Simulation summary

CoAl6 [C2/m], (100) surface, 12.9 Å film | PBE | work function: 4.13 eV
graphite (C) [No. 194], two-dimensional structure, 1 monolayer | r²SCAN+rVV10 (remark: doubtful) | work function: 4.33 eV [observed: C (graphene, P63/mmc): work function = 4.6 eV (monolayer)]
SrZn$_{2}$N$_{2}$(110) surface [No. 10], 5.1 Å slab | vdW-DF | work function: 2.17 eV
CoNiGeSi [Pmc21], (010) surface, 11.8 Å film | AM05 | work function: 3.96 eV
HfZr$_{2}$N$_{3}$(010) surface [No. 71], 6.8 Å slab | PBEsol | work function: 2.26 eV
Ti$_{2}$AgZn(110) surface [No. 123], 8.0 Å slab | PBEsol | work function: 3.98 eV
SrGa$_{4}$(100) surface [No. 139], 8.8 Å slab | PBE | work function: 3.75 eV
TaW(010) surface [No. 10], 6.8 Å slab | PBEsol | work function: 4.84 eV
Ta2NbSi6 [C222], (001) surface, 13.1 Å film | PBEsol | work function: 4.25 eV
alpha-WP$_{2}$(100) surface, 11.1 Å slab | PBEsol | work function: 4.69 eV
V$_{2}$CB, (110)-oriented film, slab thickness ca. 8 Å, Miller indices {100} in the underlying cubic lattice, Ti substitution at the outermost V positions | LDA | work function: 4.92 eV
NbAlMo(11-20) surface [No. 156], 6.8 Å slab | revPBE | work function: 4.04 eV
PdSe$_{2}$(010) surface [No. 205], 12.5 Å slab | PBE | work function: 4.75 eV [observed: PdSe2 (puckered pentagonal layered, Pbca): work function = 4.88 eV (film, 20 layers, Kelvin probe force microscopy)]
Cr(111) surface [No. 229], 4.9 Å slab | PBEsol | work function: 4.20 eV [observed: Cr (Im-3m): work function = 4.5 eV (approximate)]
Ni2Cu3, (001) film, about 13 Å thick ({110} on the underlying cubic axes) | PBE | work function: 4.52 eV
WC-type NbN(11-20) surface [No. 187], 10.3 Å slab | revPBE | work function: 3.91 eV [observed: NbN (phase not stated): work function = 3.92 eV]
WMo$_{3}$(110) surface [No. 123], 6.7 Å slab | PBEsol | work function: 4.81 eV
W$_{2}$MoGeSi$_{5}$(010) surface [No. 42], 13.6 Å slab | LDA | work function: 4.59 eV
HfTiSi2 [P21/m], (010) surface, 3.7 Å film | PBE | work function: 4.24 eV
TaSi$_{2}$, (001)-oriented film, ca. 8 Å thick, outermost silicon exchanged for germanium | PBEsol | work function: 4.17 eV
Ni$_{2}$GeSi(010) surface [No. 11], 5.1 Å slab | PBEsol | work function: 4.60 eV
TiC, (001) film, about 13 Å thick, with Nb for the outermost Ti | PBE | work function: 3.51 eV
RuNi$_{3}$N(010) surface [No. 12], 11.8 Å slab | PBE | work function: 4.88 eV
Zr$_{3}$CN(0001) surface [No. 148], 5.3 Å slab | PBE | work function: 3.97 eV